Li$_2$CaSiO$_4$ (lithium calcium silicate) (Cm, No. 8) | r2SCAN meta-GGA | theoretical band gap 5.92 eV
RaPd2Cd2 (I4/mmm) | anisotropic Eliashberg theory in PBEsol | superconducting temperature by anisotropic Eliashberg theory 0.0 K
Sb$_2$SeI (P$\bar{3}$m1, No. 164) | rev-vdW-DF2 | energy of formation -0.21 eV/atom
Y$_2$WRuB$_4$ (Pmn2$_1$, No. 31) | r2SCAN meta-GGA | volume 12.8 Å³/atom
RbPS$_2$F$_2$ (C2/c, No. 15) | r2SCAN+rVV10 | theoretical least direct gap 4.11 eV
TeO$_2$ (tellurium dioxide) (P$\bar{4}$2$_1$m, No. 113) | r2SCAN+rVV10 | density 5.23 g/cm³ | energy above competing phases 27 meV/atom | cohesive energy 3.83 eV/atom; vs measured: TeO2 (P41212): cohesive energy 241.8 kcal/mol; TeO2 (paratellurite, P41212): density 5.99 g/cm³ (298 K)
Ta3Si2 (P4/mbm) | r2SCAN meta-GGA | density 12.74 g/cm³ | energy above competing phases 44 meV/atom | cohesive energy 7.25 eV/atom | states at Fermi level 0.57 per eV per atom
Ir3Te5Se (P31m) | r2SCAN+rVV10 | net moment 0.00 μB/atom
SrSn5 (Immm) | r2SCAN meta-GGA | volume 29.6 Å³/atom
Th$_2$BeAlSi$_2$ (Imm2, No. 44) | r2SCAN meta-GGA | phonon-limited resistivity at 300 K 20.0 μΩ cm
KBa4Sb3O (I4/mcm) | r2SCAN+rVV10 | energy of formation -1.58 eV/atom
gamma-CuI (F-43m) | r2SCAN+rVV10 | Fröhlich coupling α of the electrons 0.33 | binding of the electrons' large polaron 6.2 meV | Fröhlich coupling α of the holes 0.68 | binding of the holes' large polaron 12.9 meV | static permittivity behind the polarons 6.9 | mean energy of the longitudinal polar phonons 19 meV
LaAlSi$_2$ (P$\bar{3}$m1, No. 164) | r2SCAN meta-GGA | energy of formation -0.56 eV/atom
cubic double perovskite Sr₂CdWO₆ (Fm3̄m, No. 225) | an optimally tuned hybrid with spin-orbit coupling | theoretical band gap 4.95 eV
NaSn$_2$ (P4/nmm, No. 129) | r2SCAN meta-GGA | volume 31.1 Å³/atom; vs measured: NaSn2 (C2/m): volume 28.91 Å³/atom (150 K, diffraction)
Zr$_2$PCl$_2$ (P$\bar{3}$m1, No. 164) | r2SCAN+rVV10 | volume 21.4 Å³/atom